DFT results

## Nb₄FeOs₃Sb₄ (P4̄3m, No. 215)
r²SCAN results
mean atomic volume: 19 Å³ per atom

## Pd6Pt3AsTe17 (P3m1)
r²SCAN results
mean atomic volume: 25 Å³ per atom

## KNaAgSbS₄ (I4̄, No. 82)
r2SCAN+rVV10 results
mean atomic volume: 26 Å³ per atom

## C15 ZrFe2 (Fd-3m)
r²SCAN results
mean atomic volume: 15 Å³ per atom
measured: volume 14.83 Å³/atom (diffraction)

## ReN₂H (P3m1, No. 156)
r2SCAN+rVV10 results
mean atomic volume: 9 Å³ per atom

## Mn₂AlO₆ (Pbcn, No. 60)
r²SCAN results
mean atomic volume: 9 Å³ per atom

## YZnPO (R3̄m, No. 166)
r²SCAN results
mean atomic volume: 16 Å³ per atom

## Y₅Rh₂Te₂ (Cmce, No. 64)
r2SCAN+rVV10 results
mean atomic volume: 26 Å³ per atom

## Sc₂VTe₃ (P6₃/mcm, No. 193)
r2SCAN+rVV10 results
mean atomic volume: 25 Å³ per atom

## Nb₅Ge₄ (P6₃/mcm, No. 193)
r²SCAN results
mean atomic volume: 17 Å³ per atom

## Ti₇MoN₈ (Cmmm, No. 65)
r²SCAN results
mean atomic volume: 10 Å³ per atom

## ErAuSn (P63mc)
r²SCAN results
mean atomic volume: 23 Å³ per atom
measured: ErAuSn (F-43m): volume 24.02 Å³/atom (diffraction)

## Ag₂HgGeTe₄ (I4̄2m, No. 121)
r2SCAN+rVV10 results
mean atomic volume: 32 Å³ per atom

## Cu₅S₃ (R3̄m, No. 166)
PBEsol results
mean atomic volume: 16 Å³ per atom

## Hf₄Fe₄Ge₇ (I4/mmm, No. 139)
r²SCAN results
mean atomic volume: 15 Å³ per atom

## Ta₈InTe (I4mm, No. 107)
r2SCAN+rVV10 results
mean atomic volume: 20 Å³ per atom

## NbV₂S₄ (P2₁/m, No. 11)
r²SCAN results
mean atomic volume: 19 Å³ per atom

## TlMo₃Se₃ (P6₃/m, No. 176)
r²SCAN results
mean atomic volume: 23 Å³ per atom

## LiBC (P6₃/mmc, No. 194)
r²SCAN results
mean atomic volume: 8 Å³ per atom

## PrCo₄B (P6/mmm, No. 191)
r²SCAN results
mean atomic volume: 13 Å³ per atom
measured: volume 13.02 Å³/atom (diffraction)

## ordered MgHf₀.₅Ti₀.₅N₂ (Cm, No. 8)
r²SCAN results
mean atomic volume: 11 Å³ per atom

## Cs₂Ir₅O₁₀ (P1̄, No. 2)
r²SCAN results
mean atomic volume: 17 Å³ per atom

## GaAl₂N₃ (Cmc2₁, No. 36)
r2SCAN+rVV10 results
mean atomic volume: 11 Å³ per atom

## Sn₃V₄O₁₆ (C2/m, No. 12)
r²SCAN results
mean atomic volume: 13 Å³ per atom

## TaWFeCoGeSi (P1)
r²SCAN results
mean atomic volume: 15 Å³ per atom

## Pt₂Sb₃Te (P2₁, No. 4)
r2SCAN+rVV10 results
mean atomic volume: 23 Å³ per atom

## Zn₂O(CN₂) (P4̄m2, No. 115)
r²SCAN results
mean atomic volume: 12 Å³ per atom

## Li2BaSi (Pmmn)
r2SCAN+rVV10 results
mean atomic volume: 24 Å³ per atom
measured: volume 25.00 Å³/atom (diffraction)

## o-Zr₃N₄
r²SCAN results
mean atomic volume: 12 Å³ per atom
measured: Zr3N4 (I-43d): volume 10.94 Å³/atom (diffraction)

## Sr₁₆Ti₆IrTaO₃₂ (P2/m, No. 10)
r2SCANh results
mean atomic volume: 14 Å³ per atom

## T′-La2CuO4 (I4/mmm)
r2SCAN+U results
mean atomic volume: 14 Å³ per atom
measured: La2CuO4 (Cmce): volume 13.63 Å³/atom (diffraction)

## Sb₂SiO₅ (Cmc2₁, No. 36)
HSEsol results
mean atomic volume: 22 Å³ per atom